{"formula": "tetragonal AsCu2PSn", "sg": "P4mm", "xc": "PBE", "density [g/cm³]": 5.782, "mean distance to the nearest neighbour [Å]": 2.531, "lattice constant a [Å]": 3.770, "lattice constant c [Å]": 7.108, "mean distance from the Sn site to its 5 nearest neighbours [Å]": 2.878}
{"formula": "wurtzite AlSb", "sg": "P63mc", "xc": "PBEsol", "volume [Å³/atom]": 29.2, "lab value": "AlSb (F-43m): volume 28.86 Å³/atom (diffraction)"}
{"formula": "monoclinic Ru5Ta3W2", "sg": "P2/m", "case": "biaxially strained by -2% in the (001) plane", "xc": "PBE", "volume [Å³/atom]": 15.4}
{"formula": "monoclinic Na6S7Sn2", "sg": "C2/c", "case": "(100) biaxial strain, ε_∥ = -2.25%, ε_⊥ = 0", "xc": "PBE", "energy relative to the unstrained cell [meV/atom]": 4.948, "mean in-plane stress, positive in tension [GPa]": -1.441}
{"formula": "triclinic As4O8Zr7", "sg": "P-1", "xc": "SevenNet-l3i5 (machine-learned potential)", "remark": "doubtful: it relaxed to a cell whose proportions differ from the given one's by over 8%", "volume [Å³/atom]": 16.6}
{"formula": "hexagonal diamond elemental silicon", "sg": "P63/mmc", "xc": "PBEsol", "volume [Å³/atom]": 20.1, "lab value": "Si (Fd-3m): volume 20.02 Å³/atom (diffraction)"}
{"formula": "cubic Mg4N4Zr", "sg": "P-43m", "case": "biaxially strained by +1.5% in the (001) plane", "xc": "PBE", "electron effective mass [m_e]": 0.38}
{"formula": "monoclinic GePdPt3Si3", "sg": "Pm", "case": "under an applied pressure of 16 GPa", "xc": "TPSS", "density of states within about 0.2 eV of the Fermi level [states/eV per atom]": 0.218}